When HfV2O6 [C222] (-3% biaxial strain in the (100) plane) is calculated with GGA-PBE, the atomic volume is 20.3 Å³/atom.

When rhombohedral AgBiSe2 [R-3m] is calculated with DFT-LDA, the atomic volume is 23.3 Å³/atom. Experiment gives it a volume of 24.77 Å³/atom (diffraction).

We ran PET-OMat-S (machine-learned potential) on rhombohedral NiCu4Al2 [R3m] (+0.75% (0001) biaxial strain) and found that its atomic volume is 12.7 Å³/atom.

We ran PW91 on HT-clinoenstatite MgSiO3 (-3% (001) biaxial strain) and found that its atomic volume is 10.7 Å³/atom. In the lab, unstrained MgSiO3 (Pbca) shows a volume of 10.39 Å³/atom (diffraction).

We ran AM05 on Pd3Pb2Se2 [R-3m] and found that its atomic volume is 20.9 Å³/atom.

When Ba2BiTaO6 [P4/mmm] is calculated with DFT-LDA, the atomic volume is 15.3 Å³/atom.

When Sn4SiGe3 [Cm] (-3% biaxial strain in the (001) plane) is calculated with PET-OMAD-S (machine-learned potential), the atomic volume is 27.1 Å³/atom.

We ran DFT-LDA on tetragonal ordered Hg0.5Cd0.5Te [P-4m2] and found that its atomic volume is 33.8 Å³/atom.

We ran GGA-PBE on Ga3AlAsSb3 [P3m1] (+2% biaxial strain in the (10-10) plane) and found that its atomic volume is 29.3 Å³/atom.

We ran GGA-PBEsol on TiNiGe2 [Pmn21] (-0.75% biaxial strain in the (001) plane) and found that its atomic volume is 14.2 Å³/atom.

When orthorhombic SrCaTi2O6 [Cmcm] is calculated with MACE-MPA-0 (machine-learned potential), the atomic volume is 11.9 Å³/atom.

We ran SevenNet-l3i5 (machine-learned potential) on ilmenite-type MnSnO3 (-1.5% (0001) biaxial strain) and found that its atomic volume is 12.4 Å³/atom. Experimentally, unstrained MnSnO3 (R-3) has a volume of 12.02 Å³/atom (diffraction).

We ran GGA-PBE on MgCd [P3m1] (+1.5% biaxial strain in the (0001) plane) and found that its atomic volume is 22.7 Å³/atom. As measured, unstrained MgCd (Pmma) has a volume of 21.31 Å³/atom (diffraction).

We ran PET-OMat-S (machine-learned potential) on NiAs-type MnO [P63/mmc] and found that its atomic volume is 11.6 Å³/atom. Measurements on MnO (Fm-3m) find a volume of 10.97 Å³/atom (diffraction).

We ran GGA-PBEsol on Ge3SiC2 [P3m1] (at 3 GPa) and found that its atomic volume is 14.7 Å³/atom.

When Fe [I4/mmm] (+2.4% biaxial strain in the (001) plane) is calculated with GGA-PBE, the atomic volume is 11.1 Å³/atom. In the lab, unstrained Fe (Im-3m) shows a volume of 11.70 Å³/atom (8 K, diffraction).

When CoSeO3F [P21/c] is calculated with PBE+U, the atomic volume is 13.0 Å³/atom.

When trigonal K2PdC2 [P-3m1] is calculated with r²SCAN+D3(BJ)-ATM, the atomic volume is 23.4 Å³/atom.

We ran DFT-LDA on hexagonal TiSeTe [P-6m2] and found that its atomic volume is 22.5 Å³/atom.

We ran GGA-PBEsol on cubic LiCuMn4S8 [F-43m] and found that its atomic volume is 15.8 Å³/atom.

When hexagonal NbW3S8 [P-6m2] (at p = 1 GPa) is calculated with GFN1-xTB (tight binding), the atomic volume is 16.7 Å³/atom.

When monoclinic ordered Hf0.25Ti0.75O2 [C2/m] (-2% (100) biaxial strain) is calculated with GFN1-xTB (tight binding), the atomic volume is 9.5 Å³/atom.

When cubic TaP [Fm-3m] is calculated with RPBE, the atomic volume is 16.5 Å³/atom.

We ran CHGNet 0.3.0 (machine-learned potential) on pyrite-type SnO2 (+1% (111) biaxial strain) and found that its atomic volume is 11.7 Å³/atom. Experiment gives unstrained SnO2 (P42/mnm) a volume of 11.92 Å³/atom (diffraction).